First-principles data

La2O2(SO4) [C2/c] | r2SCAN+D3 | volume per atom 14 A^3/atom
calcite-type manganous carbonate | PBEsol, at 300 K with vibrations, on the crystal relaxed again in that | volume per atom 10 A^3/atom [experimental value: volume = 10.32 Å³/atom (diffraction)]
type-I clathrate Au<sub>3</sub>Ba<sub>4</sub>Ge<sub>20</sub> | RPBE | v<sub>L</sub> 3.51 km s⁻¹ | v<sub>T</sub> 1.81 km s⁻¹ | characteristic Debye temperature Θ 205 K [experimental value: Debye temperature = 251 K (type-I clathrate, diffraction, powder XRD ADPs)]
alpha-spodumene (AlLiO<sub>6</sub>Si<sub>2</sub>) | r²SCAN | volume per atom 10 A^3/atom [experimental value: volume = 9.71 Å³/atom (54 K, diffraction)]
Zn2MoO4(TeO3) [P21] | rev-vdW-DF2 | formation enthalpy -1.6 eV/atom
C15 LaRu<sub>2</sub> | rev-vdW-DF2 | volume per atom 19 A^3/atom [experimental value: volume = 19.10 Å³/atom (diffraction)]
Cu<sub>2</sub>CoSnS<sub>4</sub> (copper cobalt tin sulfide) [No. 121] | r2SCANh (remark: without LO-TO splitting) | ω<sub>max</sub>(Γ) 355 cm-1
C1b MnPtSn | vdW-DF3-opt2 | formation enthalpy -0.3 eV/atom
BaMnO<sub>3</sub> (barium manganese oxide) [No. 186] | PBE0 | computed min. direct gap 4.74 eV
franklinite (Fe<sub>2</sub>O<sub>4</sub>Zn) | PBE+U | volume per atom 11 A^3/atom [experimental value: volume = 10.74 Å³/atom (diffraction)]
diaspore (AlHO<sub>2</sub>) [No. 62] | revPBE | single-crystal elastic constant C33 215 GPa | single-crystal elastic constant C44 87.1 GPa | single-crystal elastic constant C66 112 GPa
B2 ScCu [Pm-3m] | vdW-DF3-opt2 | volume per atom 17 A^3/atom [experimental value: volume = 17.26 Å³/atom (diffraction)]
pyrophanite (MnO<sub>3</sub>Ti) | RPBE | ω<sub>max</sub>(Γ) with LO-TO splitting 658 cm-1
Cu [Fm-3m] | PBE+D3 | v<sub>L</sub> 5.19 km s⁻¹ | v<sub>T</sub> 2.59 km s⁻¹ | characteristic Debye temperature Θ 378 K [experimental value: longitudinal speed of sound = 4700 m/s, or 4.7 km/s (mean value), transverse speed of sound = 2.3 km/s (rolled), Debye temperature = 310 K (fcc, 298 K)]
C<sub>2</sub>GeTi<sub>3</sub> [No. 194] | GGA-PBE | volume per atom 12 A^3/atom
CaF<sub>2</sub> (calcium fluoride) [No. 225] | PBE+D3 | B<sub>0</sub> 82 GPa [experimental value: bulk modulus = 82.7 GPa (cubic, single crystal)]
P<sub>2</sub>S<sub>6</sub>Zn<sub>2</sub> [No. 12] | PBE0 | computed band-gap energy 3.9 eV [experimental value: band gap = 3.3 eV (optical absorption)]
UO (uranium oxide) [No. 225] | revPBE+D3 (remark: in its own antiferromagnetic order) | magnetic moment per atom 0.0 μ_B/atom
Ni<sub>2</sub>B (nickel boride) [No. 140] | vdW-DF-cx | formation enthalpy -0.3 eV/atom [experimental value: formation enthalpy = -63.8 kJ/mol, or -0.22 eV/atom (tetragonal, 298 K)]
CsNbB2O6 [Pmn21] | vdW-DF2 | formation enthalpy -2.8 eV/atom
double perovskite Ba<sub>2</sub>MgO<sub>6</sub>W | r2SCAN+D3 (remark: the highest polar mode's) | zone-center TO phonon frequency 600 cm-1
YNiC<sub>2</sub> (yttrium nickel carbide) [No. 38] | r²SCAN | formation enthalpy -0.4 eV/atom
Sr2Co2O5 [Ima2] | GGA-PBEsol | computed band-gap energy 0.0 eV
zinc-blende SZn | PET-OMAD, Reuss's bound at 300 K, on a structure that the potential relaxed and DFT didn't | B<sub>0</sub> 74 GPa [experimental value: bulk modulus = 77.1 GPa (cubic)]
rock-salt CZr | LDA | modulus of elasticity in shear (isotropic) 177 GPa | Young's modulus of a randomly oriented polycrystal 428 GPa | ν<sub>iso</sub> 0.212 | single-crystal elastic constant C11 523 GPa | single-crystal elastic constant C12 110 GPa | single-crystal elastic constant C13 110 GPa [experimental value: shear modulus = 165 GPa (NaCl type), Young's modulus = 390 GPa (cubic, 300 to 700 K), Poisson's ratio = 0.19 (cubic), C11 = 472 GPa (rock salt, single crystal), C12 = 98.7 GPa (cubic, single crystal, 298 K)]
FeB-type LaSi [No. 62] | PBE0 | lattice parameter a 8.439 Å | unit cell dimension b 4.000 Å | lattice parameter c 6.061 Å [experimental value: a = 8.392, b = 3.999, c = 6.062 Å (X-ray diffraction, on the paper's own axes)]
1T-Se<sub>2</sub>V | LDA (remark: the same as without the splitting, since it is a metal in LDA) | ω<sub>max</sub>(Γ) with LO-TO splitting 363 cm-1
argyrodite (Ag<sub>8</sub>GeS<sub>6</sub>) | revTPSS (remark: it relaxed far from the starting structure) | volume per atom 19 A^3/atom [experimental value: volume = 19.99 Å³/atom (diffraction)]
P<sub>2</sub>S<sub>6</sub>Sn [No. 146] | HSE06, corrected for spin-orbit coupling | computed band-gap energy 2.3 eV [experimental value: band gap = 2.3 eV (layered rhombohedral R3, single crystal, UV-Vis-NIR transmission)]
α-Bi<sub>2</sub>O<sub>3</sub> [No. 14] | PET-MAD (a learned potential that was trained on r2SCAN), at its own relaxed structure and not DFT's | formation enthalpy -1.3 eV/atom [experimental value: formation enthalpy = -577 kJ/mol, or -1.196 eV/atom (298 K)]
Na<sub>2</sub>WO<sub>4</sub> (sodium tungsten oxide) [No. 227] | GGA-PBE | volume per atom 14 A^3/atom [experimental value: volume = 13.59 Å³/atom (298 K, diffraction)]
FeNbSb half-Heusler | OFR2 | formation enthalpy -0.4 eV/atom